Simulation summary

| Crystal | Space group | Case | experiment | Functional | Result |
|---|---|---|---|---|---|
| Ni2O3 | R-3c | - | - | GGA-PBE | volume per atom 9.1 Å^3/atom |
| Lu2PbTe | R-3m | no spin | - | r²SCAN | formation energy from the elements -0.99 eV per atom |
| LiMnN | F-43m | - | - | r²SCAN | largest atom-resolved magnetic moment 3.74 μB; volume magnetization μ_0M 0.00 T; energy change from FM to the most stable non-FM ordering -404 meV per magnetic atom |
| triclinic Li₂V₅O₇ | P1̄ | - | - | r²SCAN | formation energy from the elements -2.46 eV per atom |
| tetragonal Zn₂SnGeN₄ | I4̄2m | - | - | r2SCAN with spin-orbit coupling | spin splitting at the top of the valence band with the r2SCAN meta-GGA 0.000 meV; Rashba spin-orbit coupling strength at the top of the valence band in r2SCAN 0.05 eV Å; r2SCAN spin splitting at the conduction band minimum 0.000 meV; r2SCAN Rashba coefficient α_R at the CBM 0.02 eV Å; ΔE_valley (VBM, r2SCAN) 0.000 meV |
| BN | Fmm2 | - | BN (hexagonal (layered), P63/mmc): smallest direct gap 6.42 eV (film, 300 K, photocurrent excitation spectroscopy) | HSE | calculated minimum direct band gap 5.88 eV |
| trigonal thallium aluminum molybdate (TlAlMo₂O₈) | P3̄m1 | - | - | DD-r2SCANH with spin-orbit coupling | calculated band-gap energy 6.59 eV |
| tetragonal Mg₂Co₄GeO₈ | I4/mmm | - | - | r2SCAN+U | largest atom-resolved magnetic moment 2.58 μB; volume magnetization μ_0M 0.00 T; energy change from FM to the most stable non-FM ordering -71 meV per magnetic atom |
| hexagonal LiBaSb | P6₃/mmc | - | - | GGA-PBE | theoretical density 4.59 g/cm^3; energy above the lowest-energy combination of other phases -89 meV/atom; cohesive energy per atom 3.03 eV per atom |
| tetragonal LaFe₂Ge₂ | I4/mmm | - | - | r²SCAN | volume per atom 18.3 Å^3/atom |
| LiAcSb2 | P4/nmm | - | - | r²SCAN | theoretical density 6.86 g/cm^3; energy above the lowest-energy combination of other phases -32 meV/atom; cohesive energy per atom 3.60 eV per atom; DOS(E_F) 0.18 per eV per atom |
| monoclinic FeRhS₄ | P2₁/c | - | - | r²SCAN | volume per atom 14.3 Å^3/atom |
| monoclinic vanadium(IV) fluoride (VF₄) | P2₁/c | double counting: following, kelvin: 600 | - | PBEsol+DMFT at 600 K, paramagnetic | PM-state E_gap (DMFT) 1.7 eV; max. long-lived local moment m_z (DMFT, PM phase) 1.0 μB; largest instantaneous local magnetic moment along one axis from DMFT 1.42 μB |
| orthorhombic Ru₃O₅F | Pmn2₁ | - | - | GGA-PBE | volume per atom 10.9 Å^3/atom |
| monoclinic Cs₃AlO₃ | P2₁/c | gap: G0W0, wavelength: 589, thickness: 500 | - | an independent-particle absorption spectrum (r2SCAN, shifted to G0W0's gap) | calculated offset of the absorption edge above E_g 0.51 eV; index of refraction at 589 nm 1.74; Δn at 589 nm 0.012 |
| orthorhombic ThMn₆Sn₆ | Immm | - | - | r2SCAN+rVV10 | volume per atom 19.7 Å^3/atom |
| monoclinic BaSrS₄ | P2/c | - | - | r2SCAN+rVV10 | volume per atom 27.1 Å^3/atom |
| rhombohedral Mn₂TiNbO₆ | R3 | - | - | r²SCAN | formation energy from the elements -2.59 eV per atom |
| tetragonal Na₂FeGeS₄ | I4̄2m | - | - | r²SCAN | magnetic moment 0.00 Bohr magnetons per atom |
| Cs2Tl2IBr3 | R-3m | - | - | r2SCAN+rVV10 | formation energy from the elements -1.41 eV per atom |
| orthorhombic AgCrSnS₄ | Imma | - | - | r²SCAN | formation energy from the elements -0.67 eV per atom |
| tetragonal Ba₃NiS₅ | I4/mcm | - | - | r²SCAN | theoretical density 4.37 g/cm^3; energy above the lowest-energy combination of other phases 139 meV/atom; cohesive energy per atom 4.46 eV per atom; DOS(E_F) 0.63 per eV per atom |
| hexagonal Si₅O₇(BO₃)₂ | P6̄ | - | - | r²SCAN | theoretical density 1.61 g/cm^3; energy above the lowest-energy combination of other phases 34 meV/atom; cohesive energy per atom 6.50 eV per atom |
| ZnMnFeF6 | P42nm | - | - | r2SCAN+U | volume per atom 12.3 Å^3/atom |